Simulation summary

formula	symmetry	case	method	remark	result	measured
Ta₂NbP₃	No. 26	-	LDA	-	DOS within ~0.4 eV of E_F 0.471 states/eV per atom	-
KScSn₂O₆	No. 38	-	PBEsol	-	computed smallest direct gap 2.075 eV	-
LiCaAuAl	No. 216	-	SevenNet-l3i5 (machine-learned potential)	-	average volume per atom 19.0 Å³ per atom	-
In₂Al₃N₂As₃	No. 160	-	optB88-vdW	-	average volume per atom 20.3 Å³ per atom	-
luzonite-type Ga₃InN₄	-	-	PBE0	-	computed smallest direct gap 2.913 eV	In0.25Ga0.75N (alloy, wurtzite, P63mc): band gap 2.71 eV (film, spectroscopic ellipsometry)
ScNbSn2	Pmn21	-	PET-OMat-S (machine-learned potential)	-	arithmetic mean of the Voigt and Reuss shear moduli 33.35 GPa; E_Hill 89.19 GPa	-
perovskite magnesium metagermanate	-	+3% uniaxial strain along [001], other dimensions held	mBJ	-	m_e* 0.45 m_0	-
WAsBr	-	sheet, +0.5% biaxial strain in its plane	PBEsol	-	total energy per atom referenced to zero strain 0.509 meV/atom; mean in-plane 2D stress (positive = tensile) 0.583 N/m	-
cubic perovskite potassium tantalum oxide	-	+0.8% biaxial strain in the (001) plane	GW (G0W0 from LDA)	-	computed smallest direct gap 4.245 eV	unstrained KTaO3 (Pm-3m): smallest direct gap 4.15 eV (295 K, spectroscopic ellipsometry)
In₂B₂P₃As	No. 25	+1.5% biaxial strain in the (100) plane	PBEsol	-	DOS within ~0.2 eV of E_F 0.172 states/eV per atom; total energy per atom referenced to zero strain 4.205 meV/atom; avg. in-plane stress (+ = tension) 2.058 GPa	-
TiCoGe₂	No. 123	-	SCAN	-	DOS within ~0.2 eV of E_F 0.435 states/eV per atom; average v_F 3.627 10⁵ m/s; spin polarization near the Fermi level -3.53 %; largest single-site spin moment (m_max) 0.813 μB	-
Li₃LaBi₂	No. 164	-2% biaxial strain in the (0001) plane	PBE+D3(BJ)	without LO-TO splitting	top zone-centre optical mode 407 1/cm	-
LiBSe₂	No. 160	-	PBE	-	cell parameter a 3.606 Å; c lattice constant 19.77 Å; mass per unit volume 3.933 g/cm^3; average nearest-neighbor distance ⟨d_NN⟩ 2.114 Å	-
LuMnNi₄In₂	No. 166	-	PBE	-	cell parameter a 4.402 Å; c lattice constant 21.85 Å; mass per unit volume 9.434 g/cm^3; average nearest-neighbor distance ⟨d_NN⟩ 2.606 Å; shortest Ni–neighbor distance in the first coordination shell 2.541 Å; maximum first-shell bond length around nickel 3.068 Å	-
Nd2CuO4-type La₂PdO₄	-	at 8 GPa	PET-OMat-S (machine-learned potential)	-	average volume per atom 14.2 Å³ per atom	La2PdO4 (I4/mmm) at ambient pressure: volume 14.82 Å³/atom (diffraction)
In₃Ag₅O₄	No. 12	-	PBEsol	-	average volume per atom 18.4 Å³ per atom	-
wittichenite Cu₃BiS₃	-	-1.2% biaxial strain in the (100) plane	HSE06	-	computed smallest direct gap 1.422 eV	Cu3BiS3 (P212121): smallest direct gap 1.18 eV (film, 80 K, optical absorption onset)
SrMg2CO	P3m1	-	SevenNet-l3i5 (machine-learned potential)	-	average volume per atom 16.0 Å³ per atom	-
Ca₂ZrTiO₆	No. 99	-	SevenNet-l3i5 (machine-learned potential)	doubtful: it relaxed to a cell whose proportions differ from the given one's by over 8%	formation energy per atom -3.11 eV per atom	-
In5Ga3Se5S3	Pm	+2% biaxial strain in the (001) plane	SevenNet-0+D3(BJ) (machine-learned potential)	-	average volume per atom 27.4 Å³ per atom	-
ZrO2	P42/nmc	-	PBEsol	without LO-TO splitting	top zone-centre optical mode 642 1/cm	highest zone-centre phonon 648 cm⁻¹ (tetragonal, powder, Raman spectroscopy)
TlLi2CuS2	P-6m2	-	PBEsol	-	average volume per atom 17.9 Å³ per atom	-
CsCuMoS₄	No. 216	-	PBEsol	doubtful	m_h* (harmonic average over directions) 6.106 m_0	-
zinc-blende InSb	F-43m	-	CHGNet 0.3.0+D3(BJ) (machine-learned potential)	-	average volume per atom 35.3 Å³ per atom	volume 34.12 Å³/atom (diffraction)
GdBi₂O₄I	No. 123	at 4 GPa	PBEsol	-	largest single-site spin moment (m_max) 6.774 μB	-
CsCu3S2	P-3m1	-1.5% uniaxial strain along [1-100]	PBE	-	average volume per atom 28.5 Å³ per atom	-
WMoN₂	No. 164	+1% biaxial strain in the (10-10) plane	MACE-MPA-0 (machine-learned potential)	-	total energy per atom referenced to zero strain 5.095 meV/atom; avg. in-plane stress (+ = tension) 8.090 GPa	-
Zn₂GaAl₃O₈	No. 8	-	MACE-MPA-0 (machine-learned potential)	without LO-TO splitting	top zone-centre optical mode 798 1/cm	-
wurtzite SiGe	-	-	GFN1-xTB (tight binding)	-	average volume per atom 23.2 Å³ per atom	-
antiperovskite Mn₃GaC	-	spins alternating (111) planes	PBEsol	-	DOS within ~0.4 eV of E_F 0.861 states/eV per atom; largest single-site spin moment (m_max) 1.511 μB; energy relative to the FM-initialized state 13.02 meV per Mn atom	Mn3GaC (cubic perovskite type, Pm-3m): ordered moment 1.8 μB (for Mn, 4.2 K, antiferromagnetic state, neutron diffraction)
MgBeZn2S4	R3m	-	PBEsol	-	average volume per atom 18.7 Å³ per atom	-
FeCoNi2Si8	P4mm	-	PET-OMat-S (machine-learned potential)	-	softest optical mode frequency at q = 0 (negative if unstable) 99.66 1/cm	-